We ran DFT-LDA on monoclinic lanthanum vanadate (remark: the highest polar mode's) and found that its TO phonon at Γ is 891 cm⁻¹.

We ran G0W0@r2SCAN on cristobalite-type boron phosphate (geometry: r2SCAN) and found that its calculated band gap is 11.24 eV.

As measured, Tl2Hg3S4 (C2/c) has a volume of 25.07 Å³/atom (293 K, diffraction). When Tl2Hg3S4 in C2/c is calculated with revPBE (remark: it relaxed far from the starting structure), the volume is 38.4 Å³/atom.

We ran vdW-DF-cx on LaRu4P12 in Im-3, cubic and found that its net moment is 0.00 μB/atom.

As measured, Ba2SiO4 (Pnma) has a = 7.513, b = 5.772, c = 10.225 Å (diffraction, on the paper's own axes). We ran r2SCAN+rVV10 on orthorhombic Ba2SiO4 in Pnma and found that its lattice constant a is 7.498 Å, its lattice constant b is 5.766 Å and its lattice constant c is 10.186 Å.

Experimentally, Cs3Sb2I9 (P-3m1) has a volume of 46.04 Å³/atom (diffraction). When Cs3Sb2I9 (cesium antimony iodide) in P-3m1, trigonal is calculated with r2SCAN-L, the volume is 47.1 Å³/atom.

Experimentally, LiLuF4 (I41/a) has a band gap of 11.0 eV (scheelite). When LiLuF4 (lithium lutetium fluoride) in I41/a, tetragonal is calculated with SCAN, the calculated band gap is 7.93 eV.

As measured, Ni3B (Pnma) has a formation enthalpy of -88.9 kJ/mol (orthorhombic, 298 K). When Ni3B (trinickel boride) in Pnma, orthorhombic is calculated with rev-vdW-DF2, the energy of formation is -0.26 eV/atom.

Experiment gives TlBiS2 (R-3m) a volume of 26.59 Å³/atom (295 K, diffraction). We ran r2SCAN+D4 on TlBiS2 in R-3m and found that its volume is 27.1 Å³/atom.

When BaTiO3 (Pm-3m) is measured, the Young's modulus is 120 GPa (cubic, ceramic, above Tc), the C11 is 214 GPa (cubic) and the C12 is 140 GPa (cubic). When BaTiO3 (P4mm) is measured, the shear modulus is 37 GPa (298 K) and the Poisson's ratio is 0.3 (ceramic, approximate value). We ran DFT (PBEsol) on cubic barium titanate and found that its isotropic shear modulus is 117 GPa, its isotropic Young's modulus is 288 GPa, its isotropic Poisson's ratio is 0.234, its elastic constant C11 is 319 GPa, its elastic constant C12 is 111 GPa and its elastic constant C13 is 111 GPa.

We ran r2SCANh on Heusler Ru2HfSn in Fm-3m, cubic and found that its lattice constant a is 6.387 Å.

Experiment gives Cs2ZnSn3Se8 (P212121) a band gap of 2.12 eV (orthorhombic). When Cs2ZnSn3Se8 in P212121, orthorhombic is calculated with BEEF-vdW, the calculated least direct gap is 1.28 eV.

We ran optB88-vdW on hedenbergite (CaFeSi2O6) and found that its net moment is 0.40 μB/atom.

Experiment gives BaF2 (Fm-3m) a shear modulus of 25 GPa (cubic, polycrystal, 293 K), a Young's modulus of 65.6 GPa (295 K, Hill average of single-crystal elastic constants), a Poisson's ratio of 0.309 (fluorite, 298 K, Hill average, pulse superposition), a C11 of 92 GPa (C1, single crystal, 300 K) and a C12 of 41.2 GPa (single crystal, 300 K). When cubic BaF2 in Fm-3m is calculated with r2SCAN meta-GGA, the isotropic shear modulus is 25.6 GPa, the isotropic Young's modulus is 67.5 GPa, the isotropic Poisson's ratio is 0.316, the elastic constant C11 is 94.2 GPa, the elastic constant C12 is 44.6 GPa and the elastic constant C13 is 44.6 GPa.

When Gd5Si3 in P63/mcm, hexagonal is calculated with RPBE, the spin moment of Gd is 7.20 μB.

When Cs2MgSn3Se8 (P212121) is measured, the band gap is 1.92 eV (orthorhombic). When Cs2MgSn3Se8 in P212121, orthorhombic is calculated with r2SCANh, the calculated least direct gap is 2.40 eV.